Calculated properties

## K$_3$ScTa$_2$O$_9$ (space group P-3m1), W atom occupying a Ta lattice site (WTa), with 16.7% tungsten
DFT-r2SCAN results
unit-cell edge length a: 5.716 Å
lattice parameter c: 7.017 Å
avg. dopant–NN distance (6 neighbors): 1.929 Å
relative change in mean atomic volume: -0.787 %

## BaZn$_2$Sb$_2$ (space group I4/mmm), Te atom occupying a Sb lattice site (TeSb), sublattice concentration 1/10
DFT-r2SCAN results
unit-cell edge length a: 4.404 Å
lattice parameter c: 14.41 Å
avg. dopant–NN distance (4 neighbors): 2.862 Å
relative change in mean atomic volume: 0.889 %

## RbK2P (space group #225)
DFT-r2SCAN results
unit-cell edge length a: 7.986 Å

## zincblende zinc sulfide (space group F-43m), Re atom occupying a Zn lattice site (ReZn), sublattice concentration 1/16
DFT-r2SCAN results
unit-cell edge length a: 5.388 Å
avg. dopant–NN distance (4 neighbors): 2.312 Å
relative change in mean atomic volume: 0.181 %

## ScBi$_3$Sb$_2$Te$_9$ (space group P3m1), Sn atom occupying a Bi lattice site (SnBi) (site 3 of 3), sublattice concentration 1/9
r2SCAN+D3(BJ) results
unit-cell edge length a: 4.291 Å
lattice parameter c: 31.16 Å
avg. dopant–NN distance (6 neighbors): 3.138 Å
relative change in mean atomic volume: -0.911 %

## LiSb3O4Cl2 (space group Amm2)
DFT-HSE06 results
unit-cell edge length a: 5.282 Å
b-axis lattice constant: 5.291 Å
lattice parameter c: 11.82 Å
ρ$_{calc}$: 5.096 g/cc
mean nearest-neighbor separation: 2.313 Å
shortest interatomic distance: 2.063 Å

## CaTeO4 (space group P2/c), Sc substituting for Ca, 1 in 8
DFT-r2SCAN results
unit-cell edge length a: 5.124 Å
b-axis lattice constant: 5.780 Å
lattice parameter c: 5.278 Å
avg. dopant–NN distance (6 neighbors): 2.164 Å
relative change in mean atomic volume: -1.265 %

## MnPd$_{14}$Cu (space group P4/mmm), Zn atom occupying a Pd lattice site (ZnPd) (site 4 of 5), sublattice concentration 1/28
DFT-r2SCAN results
unit-cell edge length a: 5.502 Å
lattice parameter c: 7.750 Å
avg. dopant–NN distance (12 neighbors): 2.702 Å
relative change in mean atomic volume: -0.434 %

## Gd$_2$Ni$_{12}$As$_7$ (space group P-6)
DFT-PBEsol results
unit-cell edge length a: 9.240 Å
lattice parameter c: 3.799 Å

## L12 NbRu$_3$ (space group Pm-3m), Ni atom occupying a Nb lattice site (NiNb), sublattice concentration 1/8
DFT-r2SCAN results
unit-cell edge length a: 3.856 Å
avg. dopant–NN distance (12 neighbors): 2.642 Å
relative change in mean atomic volume: -1.186 %

## Ga$_3$Al$_3$P$_4$As$_2$ (space group Pm)
DFT-r2SCAN results
unit-cell edge length a: 6.779 Å
b-axis lattice constant: 3.915 Å
lattice parameter c: 9.578 Å

## KBa3Nb4O12 (space group P4/mmm), Cl substituting for O (site 3 of 3), 1 in 24
DFT-r2SCAN results
unit-cell edge length a: 5.851 Å
lattice parameter c: 8.151 Å
avg. dopant–NN distance (2 neighbors): 2.331 Å
relative change in mean atomic volume: 3.006 %

## Sr$_5$Bi$_3$ (space group P6$_3$/mcm), Eu atom occupying a Sr lattice site (EuSr) (14-fold site), sublattice concentration 1/20
DFT-PBEsol results
unit-cell edge length a: 9.623 Å
lattice parameter c: 7.367 Å
avg. dopant–NN distance (14 neighbors): 3.761 Å
relative change in mean atomic volume: -0.782 %

## ZrCo3B2 (space group R-3m), W substituting for Zr (site 1 of 2), 1 in 6
DFT-r2SCAN results
unit-cell edge length a: 8.349 Å
lattice parameter c: 8.857 Å
avg. dopant–NN distance (20 neighbors): 2.873 Å
relative change in mean atomic volume: -1.405 %

## Ca$_3$Pd$_2$Au$_7$ (space group C2/m)
DFT-r2SCAN results
unit-cell edge length a: 9.588 Å
b-axis lattice constant: 5.535 Å
lattice parameter c: 9.722 Å

## TaTe2Br2 (space group C2/m)
DFT-PBEsol results
unit-cell edge length a: 6.638 Å
b-axis lattice constant: 12.31 Å
lattice parameter c: 7.417 Å
ρ$_{calc}$: 7.234 g/cc
mean nearest-neighbor separation: 2.730 Å
conventional unit-cell parameter β: 115.5 °

## SrZnAsF (space group P4/nmm)
DFT-HSE06 results
unit-cell edge length a: 4.116 Å
lattice parameter c: 9.176 Å
ρ$_{calc}$: 5.275 g/cc
mean nearest-neighbor separation: 2.530 Å
avg. distance from As to its 4 NNs: 2.573 Å

## ScInSe$_2$ (space group R-3m)
DFT-HSE06 results
unit-cell edge length a: 3.924 Å
lattice parameter c: 23.07 Å
ρ$_{calc}$: 5.145 g/cc
mean nearest-neighbor separation: 2.856 Å
avg. distance from In to its 6 NNs: 3.251 Å

## Mg2CdZn2O5 (space group C2), Ga substituting for Cd, 1 in 4
DFT-r2SCAN results
unit-cell edge length a: 10.35 Å
b-axis lattice constant: 4.642 Å
lattice parameter c: 7.324 Å
avg. dopant–NN distance (4 neighbors): 1.886 Å
relative change in mean atomic volume: -1.008 %

## Na$_3$AuO$_2$ (space group P4$_2$/mnm)
DFT-HSE06 results
unit-cell edge length a: 9.707 Å
lattice parameter c: 4.575 Å
lab value: a = 9.705, c = 4.578 Å (diffraction)

## AgHgSCl (space group Pmma)
DFT-HSE06 results
remark: doubtful: two programs disagree under PBEsol
unit-cell edge length a: 10.02 Å

## CsYbS$_2$ (space group P6$_3$/mmc), As atom occupying a S lattice site (AsS), sublattice concentration 1/16
DFT-r2SCAN results
unit-cell edge length a: 4.079 Å
lattice parameter c: 16.00 Å
avg. dopant–NN distance (3 neighbors): 2.843 Å
relative change in mean atomic volume: 1.120 %

## α2-trititanium aluminide, W atom occupying a Ti lattice site (WTi), sublattice concentration 1/18
DFT-r2SCAN results
unit-cell edge length a: 5.757 Å
lattice parameter c: 4.620 Å
avg. dopant–NN distance (12 neighbors): 2.842 Å
relative change in mean atomic volume: -0.662 %

## MgYSc$_2$Cu$_4$ (space group R-3m), Zn atom occupying a Cu lattice site (ZnCu) (11-fold site), sublattice concentration 1/16
DFT-r2SCAN results
unit-cell edge length a: 4.565 Å
lattice parameter c: 23.57 Å
avg. dopant–NN distance (11 neighbors): 3.012 Å
relative change in mean atomic volume: 0.626 %

## La$_2$Ti$_2$SiO$_9$ (space group C2/m), Cd atom occupying a Ti lattice site (CdTi) (site 1 of 2), sublattice concentration 1/4
DFT-r2SCAN results
unit-cell edge length a: 17.09 Å
b-axis lattice constant: 5.844 Å
lattice parameter c: 7.715 Å
avg. dopant–NN distance (6 neighbors): 2.134 Å
relative change in mean atomic volume: 2.626 %

## rhombohedral graphite (carbon), substitutional Ge impurity (GeC), sublattice concentration 1/50
r2SCAN+rVV10 results
unit-cell edge length a: 2.476 Å
lattice parameter c: 10.21 Å
avg. dopant–NN distance (3 neighbors): 1.794 Å

## BaNb$_7$O$_9$ (space group P4/mmm), Cd atom occupying a Nb lattice site (CdNb) (site 1 of 3), sublattice concentration 1/14
DFT-r2SCAN results
unit-cell edge length a: 4.233 Å
lattice parameter c: 12.37 Å
avg. dopant–NN distance (4 neighbors): 2.222 Å
relative change in mean atomic volume: 0.896 %

## In$_3$GaAs$_2$Sb$_2$ (space group Amm2)
DFT-r2SCAN results
unit-cell edge length a: 4.392 Å
b-axis lattice constant: 8.841 Å
lattice parameter c: 12.48 Å

## wurtzite-stannite Cu2CdGeS4 (space group Pmn21), Au substituting for Cd, 25% Au
DFT-r2SCAN results
unit-cell edge length a: 7.663 Å
b-axis lattice constant: 6.509 Å
lattice parameter c: 6.298 Å
avg. dopant–NN distance (4 neighbors): 2.498 Å
relative change in mean atomic volume: -0.799 %

## Ba2Ru7O18 (space group P-1)
DFT-r2SCAN results
remark: doubtful
unit-cell edge length a: 6.768 Å
b-axis lattice constant: 7.149 Å
lattice parameter c: 7.531 Å

## Y$_4$Zn$_3$Al (space group Pmmm), Zr atom occupying an Y lattice site (ZrY) (next to 2 Al and 6 Zn), sublattice concentration 1/16
DFT-r2SCAN results
unit-cell edge length a: 3.559 Å
b-axis lattice constant: 5.037 Å
lattice parameter c: 10.07 Å
avg. dopant–NN distance (8 neighbors): 2.958 Å
relative change in mean atomic volume: -1.443 %

## Zr$_3$TiN$_4$ (space group P-1), O atom occupying a N lattice site (ON) (next to 1 Ti and 5 Zr), sublattice concentration 1/16
DFT-r2SCAN results
unit-cell edge length a: 3.189 Å
b-axis lattice constant: 5.521 Å
lattice parameter c: 5.530 Å
avg. dopant–NN distance (6 neighbors): 2.340 Å
relative change in mean atomic volume: 0.080 %